Fe3Pd5 (Pmm2) | MACE-MPA-0 (machine-learned potential) | energy of formation -0.06 eV/atom
Ba2Ti2Fe2As4O (I4/mmm), +3.6% biaxial strain in the (001) plane, other dimensions held | CHGNet 0.3.0 (machine-learned potential) | energy relative to the unstrained cell 19.57 meV/atom | mean in-plane stress, positive in tension 4.094 GPa
SrPbTiSnO6 (Pmmm) | PBEsol | density 7.295 g/cm³ | mean distance to the nearest neighbour 2.132 Å | lattice constant a 4.005 Å | lattice constant b 5.619 Å | lattice constant c 5.638 Å | mean distance from the Pb site to its 12 nearest neighbours 2.832 Å
ZrSnTe4 (P-3m1) | r2SCAN | density of states within about 0.2 eV of the Fermi level 0.235 states/eV per atom
NiCuAl2 (Cm) | PBE | mean distance from the Ni site to its 12 nearest neighbours 2.649 Å
Fe2Co2Ni (I4mm) | MACE-MPA-0 (machine-learned potential) | elastic constant C44 97.72 GPa
Mg2CdZnS4 (C2/m) | PBEsol | volume 17.6 Å³/atom
VWO5 (I4mm), at 6 GPa | PBE | density of states at the Fermi level 0.303 states/eV per atom | spin polarisation near the Fermi level 4.59 %
ZnTe (P63mc) | PET-MAD-S 1.6 (machine-learned potential) | volume 28.5 Å³/atom; vs lab value: ZnTe (F-43m): volume 28.22 Å³/atom (diffraction)
ordered In0.5Al0.5N (P3m1) | HSE06 | computed smallest direct gap 1.240 eV; vs lab value: In0.5Al0.5N (alloy, wurtzite, P63mc): optical gap 2.56 eV (film, sputtered on sapphire, degenerate n-type 10^20-10^21 cm-3, Burstein-Moss shifted)
MgZnO2 (R-3m) | r2SCAN+D4 | computed smallest direct gap 3.764 eV; vs lab value: MgZnO2 (alloy, P63mc): band gap 4.5 eV (film)
Cs3V2CrF12 (Amm2) | PBEsol | density of states within about 0.4 eV of the Fermi level 0.353 states/eV per atom | spin polarisation near the Fermi level 100 % | largest spin moment on one atom 2.358 μB
CoHgAsBr (P3m1) | PBEsol | volume 21.7 Å³/atom
Pb2ZrNbO6 (P4/mmm), at 8 GPa | LAK | computed band gap 0.00 eV
Ga4Al3P7 (R3m) | PBEsol | computed band gap 1.38 eV
Ga7Te10 (R32), +1.2% uniaxial strain along [1-100] | MACE-MPA-0 (machine-learned potential) | volume 33.8 Å³/atom; vs lab value: unstrained Ga7Te10 (R32): volume 31.10 Å³/atom (diffraction)
CuInI4 (R-3m), +3% biaxial strain in the (0001) plane | vdW-DF-C09 (remark: doubtful) | density of states within about 0.4 eV of the Fermi level 0.815 states/eV per atom
ordered Ta0.5Nb0.5C (P3m1), on the lattice of TaNbN2 | PBEsol | density of states within about 0.2 eV of the Fermi level 0.652 states/eV per atom | mean Fermi velocity 3.957 10⁵ m/s
Pb2SiGe3 (Cm), +3.6% uniaxial strain along [001] | LDA | density of states within about 0.2 eV of the Fermi level 0.078 states/eV per atom | energy relative to the unstrained cell 7.166 meV/atom | uniaxial stress, positive in tension 2.451 GPa
ordered InP0.5As0.5 (R3m) | PBEsol | energy of formation -0.19 eV/atom
MgSn (R-3m) | r2SCAN | density 4.970 g/cm³ | mean distance to the nearest neighbour 3.014 Å | lattice constant a 3.521 Å | lattice constant c 13.35 Å | mean distance from the Sn site to its 12 nearest neighbours 3.268 Å
Sc2TeO6 (R-3) | MACE-MPA-0 (machine-learned potential) | bulk modulus 44 GPa
Sr2ZrTiO6 (Fm-3m) | PBEsol | energy relative to the P4/mmm structure -13.76 meV/atom
LiTl2InF6 (Fm-3m), +1% uniaxial strain along [001] | vdW-DF2 | volume 16.3 Å³/atom